DFT results

NiCoSi2 (No. 123), in the RuCoSi2 lattice | DFT (PBEsol) | avg. NN distance rNN: 2.450 Å | average nearest-neighbor distance at the 14-coordinate Ni site: 2.629 Å
BaRh2 (No. 227) | DFT (PBEsol) | avg. NN distance rNN: 2.902 Å | a-axis length: 7.761 Å | average nearest-neighbor distance at the 16-coordinate Ba site: 3.253 Å; vs measured: a = 7.872 Å (powder)
Nb2TaC3 (No. 164), in the Hf2TaC3 lattice | DFT (PBEsol) | avg. NN distance rNN: 2.264 Å | average nearest-neighbor distance at the 6-coordinate Nb site: 2.280 Å
MoW2 (No. 164), in the TiW2 lattice | DFT (PBEsol) | avg. NN distance rNN: 2.718 Å | average nearest-neighbor distance at the 8-coordinate Mo site: 2.725 Å
Pt3Cd (Pm-3m) | r2SCAN meta-GGA | avg. NN distance rNN: 2.831 Å | a-axis length: 4.004 Å | average nearest-neighbor distance at the 12-coordinate Cd site: 2.831 Å; vs measured: a = 3.977 Å (α', ordered Cu3Au type)
zinc blende aluminium arsenide (No. 216), +2.25% [111] uniaxial strain, lateral dimensions fixed | DFT (PBEsol) | avg. NN distance rNN: 2.472 Å | shortest Al nearest-neighbour distance: 2.472 Å | longest Al–X distance (X = first-shell neighbor): 2.494 Å
MgCNi3 (Pm-3m), -3.6% biaxial strain in the (001) plane, other dimensions held | DFT (PBEsol) | avg. NN distance rNN: 1.982 Å | shortest Mg nearest-neighbour distance: 2.571 Å | longest Mg–X distance (X = first-shell neighbor): 2.620 Å
ScPd2Sn (No. 225), in the YPd2Sn lattice | DFT (PBEsol) | avg. NN distance rNN: 2.898 Å | average nearest-neighbor distance at the 8-coordinate Sc site: 2.898 Å